Simulation summary

Calculations on Cd2Zn2SeTe3 in R3m, no. 160 (2/2 SL) with Stillinger-Weber (force field) yield a G_VRH of 22.94 GPa, a modulus of elasticity (Hill average) of 59.78 GPa, an elastic stiffness constant C11 of 83.27 GPa, an elastic stiffness constant C12 of 35.10 GPa, an elastic stiffness constant C13 of 32.95 GPa and an elastic stiffness constant C33 of 87.02 GPa.
Calculations on LiSrSbTe3 in P21/m, no. 11 with PET-OMAD-S (machine-learned potential) yield a Debye temperature from elastic wave velocities of 179.9 K.
Calculations on Ni3W in P4/mmm, no. 123 with MACE-MPA-0 (machine-learned potential) yield an elastic stiffness constant C44 of 124.4 GPa, a maximum phonon frequency at Γ (simulation cell) of 239.4 1/cm, a VRH Poisson's ratio of 0.345, a polycrystalline longitudinal sound velocity of 5.154 km s⁻¹, a polycrystalline shear wave velocity of 2.509 km s⁻¹ and a Debye temperature from elastic wave velocities of 364.5 K.
With PBEsol, we obtain for CdZnC2N4 in R-3m, no. 166 (2/2 SL) a strong optical absorption onset E_onset at 10 μm⁻¹ of 3.890 eV, a reflectivity at 589 nm of 16.92 %, a n(589 nm) of 2.397, an optical constant k at λ = 589 nm of 0.000, a n(193 nm) of 2.048 and an optical constant k at λ = 193 nm of 1.282.
With MACE-MPA-0 (machine-learned potential), we obtain for LaGaSe2 in Pmn21 a G_VRH of 29.05 GPa, a modulus of elasticity (Hill average) of 74.21 GPa, a VRH Poisson's ratio of 0.277, a polycrystalline longitudinal sound velocity of 3.962 km s⁻¹, a polycrystalline shear wave velocity of 2.199 km s⁻¹ and a Debye temperature from elastic wave velocities of 248.3 K.
Calculations on ZnMgPN3 in Cm, no. 8 (2/2 SL) with mBJ yield a calculated band-gap energy of 4.32 eV.
As measured, ScSb (Fm-3m) has a formation enthalpy of -224 kJ/mol (298 K, direct synthesis calorimetry). With LAK, we obtain for ScSb in P63/mmc, no. 194 (remark: doubtful: it includes the strain energy of another functional's geometry) a ΔH_f of -0.92 eV atom⁻¹.
With r2SCAN, we obtain for ScBaN3 in Pm-3m, no. 221 a crystal density of 4.756 g/cm^3, an average nearest-neighbor distance of 2.316 Å, a unit-cell parameter a of 4.278 Å and an average distance between Sc and its 6 nearest neighbours of 2.139 Å.
Calculations on VSnO4 in Cmmm (1 + 1 superlattice) with PBEsol yield a ΔH_f of -2.02 eV atom⁻¹.
Calculations on Ni2CoFeZr2Hf2 in Amm2, no. 38 (1/1 SL) with r2SCAN yield a ΔH_f of -0.26 eV atom⁻¹.
Calculations on Pt6PdCoSi4 in Pm, no. 6 with HSE06 yield a calculated band-gap energy of 0.00 eV.
With r2SCAN, we obtain for Ir5Pd5Ta2 in P2/m, no. 10 (1/1 SL) a crystal density of 17.27 g/cm^3, an average nearest-neighbor distance of 2.726 Å, a unit-cell parameter a of 5.516 Å, a lattice parameter b of 3.893 Å, a unit-cell parameter c of 8.743 Å and an angle between the a and c axes of the conventional cell of 108.2 deg.
With HISS, we obtain for a sheet of SnPbSe2 (remark: doubtful) a VBM depth below vacuum of 6.40 eV.
Calculations on ZnAuPtPd in P4/mmm, no. 123 (2/2 SL) with v2-sregTM yield a density of states within about 0.4 eV of the Fermi energy of 0.615 states/eV per atom.
Calculations on Sc4SbAsS2 in R-3m, no. 166 (1/1 SL) with r2SCAN yield a ΔH_f of -1.74 eV atom⁻¹.
With HSE06, we obtain for Ca2MoWO8 in P2/c (2 + 2 superlattice) a calculated band-gap energy of 5.17 eV.
Calculations on Ru4CoMnSb2 in P4/mmm, no. 123 (1/1 SL) with v2-sregTM yield a density of states within about 0.4 eV of the Fermi energy of 0.566 states/eV per atom, a spin polarization ratio near the Fermi energy of 60.17 % and a largest local magnetic moment (spin contribution) of 3.423 μ_B.
With PET-OMat-S (machine-learned potential), we obtain for AlMnV2 in P42/mmc, no. 131 a ΔH_f of -0.19 eV atom⁻¹.
Calculations on SnY2Ge in Amm2, no. 38 (3/3 SL) with PBEsol yield a density of states within about 0.4 eV of the Fermi energy of 0.533 states/eV per atom.
With r2SCAN, we obtain for Fe2CoAl2Ga2 in Cmm2 (2 + 2 superlattice) an average distance between Ga and its 6 nearest neighbours of 2.438 Å.
Calculations on CuCo2 in I4/mmm, no. 139 with OFR2 (remark: doubtful: it includes the strain energy of another functional's geometry) yield a ΔH_f of 0.11 eV atom⁻¹.
Calculations on TaWRu4In2 in P-3m1 (3 + 3 superlattice) with r2SCAN yield a ΔH_f of -0.16 eV atom⁻¹.
With PET-MAD-S 1.6 (machine-learned potential), we obtain for ZnCN2 in R-3m, no. 166 an elastic stiffness constant C44 of 18.60 GPa, a maximum phonon frequency at Γ (simulation cell) of 2011 1/cm and a VRH Poisson's ratio of 0.359.
With PBEsol, we obtain for Co3Fe3Pd2Pt2 in Pmm2, no. 25 (1/1 SL) a density of states within about 0.4 eV of the Fermi energy of 1.038 states/eV per atom, a spin polarization ratio near the Fermi energy of -45.55 % and a largest local magnetic moment (spin contribution) of 2.874 μ_B.
With PBEsol, we obtain for Rh5Ru5Cr2 in Pmma, no. 51 (2/2 SL) a cell volume per atom of 13.1 Å³/atom.
Calculations on TiCu3 in Pmmn, no. 59 with PET-OMAD-S (machine-learned potential) yield a cell volume per atom of 12.4 Å³/atom.
Calculations on Rh2CaSrO2 in Pmmm, no. 47 (2/2 SL) with PBEsol yield a density of states within about 0.4 eV of the Fermi energy of 0.670 states/eV per atom.
With HSE06, we obtain for GaHg2CuSe2S2 in Cm, no. 8 (2/2 SL) a calculated band-gap energy of 0.70 eV.
Calculations on Cu2NiLa in R3m, no. 160 with OFR2 yield a density of states within about 0.4 eV of the Fermi energy of 0.602 states/eV per atom.
With PBEsol, we obtain for NbScCN in P-3m1, no. 164 (4/4 SL) a density of states within about 0.4 eV of the Fermi energy of 0.296 states/eV per atom.
Calculations on Ta4W2TiAl in P4/mmm (1 + 1 superlattice) with PET-OMat-S (machine-learned potential) yield a G_VRH of 58.93 GPa, a modulus of elasticity (Hill average) of 159.8 GPa, an elastic stiffness constant C11 of 262.5 GPa, an elastic stiffness constant C12 of 155.3 GPa, an elastic stiffness constant C13 of 146.7 GPa and an elastic stiffness constant C33 of 239.6 GPa.
With r2SCAN, we obtain for YSrO2Br in I4mm, no. 107 a directional harmonic mean hole mass ⟨1/m_h*⟩⁻¹ of 2.395 m_e.